| Compound | Space group | System | Functional | Remark | Result | experiment |
|---|---|---|---|---|---|---|
| α-Cr2Ti | - | Co-for-Cr substitution (Co(Cr)), 6.25% Co | LDA | - | density of states N(E) averaged over approximately E_F ± 0.4 eV 0.806 states/eV per atom | - |
| TiHf2Se4Te2 | C2/m, monoclinic | - | MS0 | doubtful: it includes the strain energy of another functional's geometry | E_f -1.12 eV per atom | - |
| CuIr2Zr | P4/mmm, tetragonal | neutral missing Cu atom (V(Cu)), 32-atom cell, from the pure elements | r2SCAN | - | E_form 1.95 eV | - |
| CaPdAuGa2 | - | (100) film, about 8 Å thick (on the ordered crystal's own axes), with Cd for the outermost Au | vdW-DF3-opt1 | - | density of states N(E) averaged over approximately E_F ± 0.2 eV 0.575 states/eV per atom | - |
| Hg4PbSe5 | Imm2, orthorhombic | (100) slab, 8.8 Å film | HISS | - | IP 5.73 eV | - |
| Pt4BaB4 | I4/m, tetragonal | - | PET-OMat-S (machine-learned potential) | - | lowest zone-center optical phonon frequency (negative if imaginary) 74.08 1/cm | - |
| CuHfSc2 | - | film with its surfaces parallel to the (110) planes, about 9 Å thick (on the ordered crystal's own axes), with Ag for the outermost Cu | r2SCAN | - | electron work function 3.49 eV | - |
| AlGa3P2As2 | Pm, monoclinic | - | HSE06 | - | hole eff. mass (directional harmonic avg.) 0.250 m_0 | - |
| AlSc6N7 | R-3, rhombohedral | neutral N interstitial (N(i)), 28-atom cell | r2SCAN | - | maximum host-atom displacement Δr_max 0.910 Å | - |
| MnCo | Pmma | (100) surface, 9.7 Å film | LDA | - | density of states N(E) averaged over approximately E_F ± 0.2 eV 1.325 states/eV per atom | - |
| CdSr2O3 | P-3m1, trigonal | (10-10) slab, 9.2 Å film | HSE06 | - | computed smallest valence-to-conduction band gap at the same k-point 2.742 eV | - |
| antiperovskite InSc3N | Pm-3m, cubic | - | r2SCAN | - | cell length a 4.455 Å | a = 4.45 Å (powder) |